According to HISS, BaSrPb in P4/nmm, no. 129 has an electron band mass of 0.12 m₀. According to HSE06+D3(BJ), C30H16N9 in P-1, no. 2 (under an applied pressure of 1 GPa) has a magnetic moment of 0.02 μB/atom. According to WC, Pt2Cu3Ga2 in R3m, no. 160 (+3% uniaxial deformation along [0001]) has a mean density of states in a window of roughly ±0.2 eV centred on EF of 0.410 states/eV per atom. According to LDA+SOC, UPd2Si2 in I4/mmm, no. 139 ((001) biaxial strain, ε∥ = +3.6%, ε⊥ = 0) has a magnetic moment of 0.00 μB/atom. At the PET-OMat-S (machine-learned potential) level, TaTiW2 in P4_2/mmc, no. 131 shows a volume per atom of 16.6 Å3/atom. According to HSE06+D3, ordered Ta0.5Nb0.5I3Br in C2, no. 5 (-0.75% uniaxial deformation along [010]) (remark: doubtful) has a harmonic average of the effective mass of holes over crystal directions of 0.697 m₀. At the DFT-LDA level, B2 MgY shows a volume per atom of 25.4 Å3/atom. Measurements on it find a volume of 27.20 Å³/atom (diffraction). According to DFT-LDA, full-Heusler NbNi2Sn has a K0 of 206 GPa. At the PET-MAD-S 1.6 (machine-learned potential) level, Al6AsP5 in Cm, no. 8 shows a volume per atom of 20.9 Å3/atom. At the r2SCAN+D3(BJ) level, P2AsSe2 in C2/m, no. 12 (remark: doubtful: the gap is so narrow that the bands may be crossed or inverted) shows a theoretical direct band gap of 0.455 eV. At the HSE level, wurtzite zinc(II) selenide (+1.5% uniaxial deformation along [11-20]) shows a theoretical direct band gap of 2.321 eV, a harmonic average of the effective mass of holes over crystal directions of 0.383 m₀, an E_strain of 1.230 meV/atom and a longitudinal stress in uniaxial tension (+) or compression (−) of 1.129 GPa. When unstrained ZnSe (F-43m) is measured, the hole mass is 0.6 m_e (density-of-states). When unstrained ZnSe (wurtzite, P63mc) is measured, the band gap is 2.8 eV (300 K, direct). According to HSE06+D3(BJ), HfSnPtTe6 in P3m1 (at 4.5 GPa) has a theoretical energy band gap of 0.00 eV. According to MACE-MPA-0 (machine-learned potential), La2SnO2 in I4/mmm has a K0 of 68 GPa. At the AM05 level, Ag2Au3In in C2, no. 5 shows a mean density of states in a window of roughly ±0.2 eV centred on EF of 0.323 states/eV per atom. According to r2SCAN+rVV10, TiMo2TaS8 in P-6m2, no. 187 has a mean density of states in a window of roughly ±0.4 eV centred on EF of 0.289 states/eV per atom. According to GGA-PBEsol, CoPtNi6Si8 in Pm, no. 6 has a volume per atom of 12.2 Å3/atom.